{"compound": "trigonal CaZn2P2 (calcium zinc phosphide)", "space_group": "#164", "method": "DD-PBE0", "computed band-gap energy [eV]": 1.37}
{"compound": "rhombohedral HgIn2Se2 (mercury indium selenide)", "space_group": "#166", "method": "HSE06", "computed band-gap energy [eV]": 1.71}
{"compound": "Heusler AlCo2Nb", "system": "+4.5% [001]/[110] shear strain", "method": "r2SCAN+rVV10", "computed band-gap energy [eV]": 0.00}
{"compound": "tetragonal ordered K2S0.5Se0.5", "space_group": "#123", "method": "evGW@r2SCAN", "computed band-gap energy [eV]": 4.68}
{"compound": "orthorhombic Al2SiO5", "space_group": "#63", "system": "fixed Al2TiO5 cell", "method": "HSE06", "computed band-gap energy [eV]": 6.41, "expt.": "unstrained Al2SiO5 (Pnma): band gap 9.1 eV (single crystal, XPS valence edge plus core-level electron energy loss onset)"}
{"compound": "AlPS2Se2", "space_group": "C2", "method": "DD-RSH-CAM", "computed band-gap energy [eV]": 3.31}
{"compound": "Cr2InB", "space_group": "P63/mmc", "method": "PBEsol+DMFT", "computed band-gap energy [eV]": 0.00}
{"compound": "monoclinic ordered In0.25Ga0.75As", "space_group": "#6", "system": "fixed InGa3P4 cell", "method": "HSE06", "computed band-gap energy [eV]": 1.37, "expt.": "In0.25Ga0.75As (alloy, F-43m): band gap 1.18 eV (film, strained on GaAs, optical measurement)"}
{"compound": "tetragonal HfTiIr4Zn2 intermetallic", "space_group": "#123", "method": "r2SCAN", "computed band-gap energy [eV]": 0.00}
{"compound": "monoclinic Zn2Ge2Bi3As", "space_group": "#5", "method": "SG4", "computed band-gap energy [eV]": 0.00}
{"compound": "orthorhombic NbTa2Ru3 intermetallic", "space_group": "#65", "method": "PBEsol", "computed band-gap energy [eV]": 0.00}
{"compound": "tetragonal MnZnSn intermetallic", "space_group": "#129", "method": "HISS", "remark": "not the ground state", "computed band-gap energy [eV]": 0.00}
{"compound": "Ga3As2Sb", "space_group": "P3m1", "method": "r2SCANh", "computed band-gap energy [eV]": 0.38}
{"compound": "ScZrIr2", "space_group": "C2/m", "method": "HISS", "computed band-gap energy [eV]": 0.00}
{"compound": "rhombohedral Nb2CoIr3 intermetallic", "space_group": "#166", "method": "PBEsol+DMFT", "computed band-gap energy [eV]": 0.00}
{"compound": "monoclinic KAsF4", "space_group": "#5", "method": "HSE06", "computed band-gap energy [eV]": 6.24}